Simulation summary

Formula  Space group  Case  experiment  Method  Remark  Result
TiVCN  R3m  -  -  PET-OMAD-S (machine-learned potential)  -  average volume per atom 9.1 Å^3/atom
InGaSb2  F-43m  -  -  DFT (PBEsol)  -  average volume per atom 31.6 Å^3/atom
ZrSe2  -  2D form  -  DFT (r2SCAN)  -  harmonic average of the effective mass of holes over crystal directions 0.202 m0
CaCu5-type LaNi5  P6/mmm  ε_biax = -1.5% in the (11-20) plane  -  PET-OMat-S (machine-learned potential)  -  strain-induced change in total energy 4.436 meV/atom; mean in-plane stress σ∥ (positive = tensile) -3.389 GPa
TaWN2  P3m1  -1% uniaxial strain along [0001]  -  DFT (r2SCAN)  -  avg. transverse strain εT 0.511 %
Ge3C  P-3m1  -  -  DFT (PBEsol)  without LO-TO splitting  highest Γ-point phonon frequency 900 cm^-1
In3AlO6  Cm  -  -  DFT (PBE)  -  average distance from the In site to the atoms in its nearest-neighbour shell 2.139 Å
Sn2S3Se  P3m1  -  -  HSE06@PBE  -  computed band gap Eg 0.91 eV
zincospiroffite (Zn2Te3O8)  -  ε_biax = +3% in the (001) plane  unstrained Zn2Te3O8 (C2/c): band gap = 3.75 eV (single crystal, optical absorption)  DFT (PBEsol)  -  computed band gap Eg 3.41 eV
B2 YZn  Pm-3m  -  volume = 22.56 Å³/atom (diffraction)  DFT (PBE)  -  average volume per atom 23.0 Å^3/atom
Ga4PAs2Sb  R3m  -  -  DFT (LDA)  -  ΔEf -0.27 eV/atom
w-BN  -  ε_biax = +1% in the (10-10) plane  -  DFT (PBEsol)  -  strain-induced change in total energy 3.549 meV/atom; mean in-plane stress σ∥ (positive = tensile) 9.977 GPa
Bi3SbTe6  -  sheet, +3% biaxial strain in its plane  -  DFT (PBEsol)  -  mean nearest-neighbour (NN) spacing 3.063 Å; out-of-plane distance between the outermost atoms 7.242 Å; shortest Bi–X distance (X in the first shell) 3.046 Å; distance from Bi to its farthest first-shell neighbor 3.262 Å
pretulite (ScPO4)  -  +1.5% [110] uniaxial strain  unstrained ScPO4 (I41/amd): optical gap = 7.5 eV (powder, exciton peak in VUV luminescence excitation spectrum)  DFT (PBE)  -  computed band gap Eg 4.67 eV
NiAu  P4/mmm  no spin  -  DFT (PBE)  -  energy with respect to the ferromagnetically initialized state 0.55 meV per Ni atom
TiSiO4  I-4  -  -  SevenNet-0 (machine-learned potential)  -  average volume per atom 20.9 Å^3/atom
Cd6Se5Te  Cm  ε_biax = +1.6% in the (100) plane  -  DFT (LDA)  doubtful: the gap is so narrow that the bands may be inverted  harmonic average of the effective mass of holes over crystal directions 0.114 m0
Au5PdSn2  Pmm2  -  -  AM05  -  density of states within about 0.2 eV of the Fermi energy 0.305 states/eV per atom
LiBaBi  P-6m2  -  -  PET-MAD-S 1.6 (machine-learned potential)  -  average volume per atom 33.8 Å^3/atom
ScAlO3  I4/mcm  16 GPa  ScAlO3 (Pnma) at ambient pressure: volume = 9.30 Å³/atom (293 K, diffraction)  rigid-ion Morse (force field)  -  average volume per atom 9.1 Å^3/atom
MoCrO3S3  Pm  1.5 GPa  -  vdW-DF2  -  average volume per atom 21.2 Å^3/atom
cubic BaTiO3  Pm-3m  ε_biax = -1.5% in the (110) plane  -  DFT (PBE)  -  harmonic average of the effective mass of holes over crystal directions 1.143 m0; strain-induced change in total energy 7.062 meV/atom; mean in-plane stress σ∥ (positive = tensile) -5.793 GPa
RuNbO4  I-4m2  -  -  MACE-MPA-0 (machine-learned potential)  -  average volume per atom 12.6 Å^3/atom
Ga2AlB3N6  Amm2  -  -  PBE+D3(BJ)  doubtful  harmonic average of the effective mass of holes over crystal directions 0.720 m0
Pt2Ru2GeSi3  Pm  ε_biax = +1.5% in the (001) plane  -  DFT (r2SCAN)  -  strain-induced change in total energy 6.409 meV/atom; mean in-plane stress σ∥ (positive = tensile) 4.670 GPa
Al3As2Sb  P3m1  in the unit cell of Ga3As2Sb  -  DFT (LDA)  -  computed band gap Eg 0.40 eV
CaTiO3  P4mm  -  -  PBE+SOC  doubtful  harmonic average of the effective mass of holes over crystal directions 1.508 m0
cubic perovskite BaRuO3  -  -  saturation moment per atom = 0.16 μB (3C cubic perovskite)  optB88-vdW  -  magnetic moment per atom 0.26 μB/atom
BaZrO3  P4mm  8 GPa  BaZrO3 (Pm-3m) at ambient pressure: band gap = 4.93 eV (powder, diffuse reflectance)  GW (G0W0 from PBE)  -  computed band gap Eg 4.78 eV
K2TaNbO6  P4/mmm  +1.5% uniaxial strain along [100]  -  PET-OMat-S (machine-learned potential)  without LO-TO splitting  highest Γ-point phonon frequency 795 cm^-1
Ge2As2Te5  P-3m1  ε_biax = +0.8% in the (0001) plane  -  rev-vdW-DF2  -  strain-induced change in total energy 0.968 meV/atom; mean in-plane stress σ∥ (positive = tensile) 0.693 GPa
CoAg3  Pmm2  -1.5% [100] uniaxial strain  -  PW91  -  density of states within about 0.2 eV of the Fermi energy 0.928 states/eV per atom; spin polarization around the Fermi energy -70.62 %; largest local magnetic moment (spin contribution) 1.793 μ_B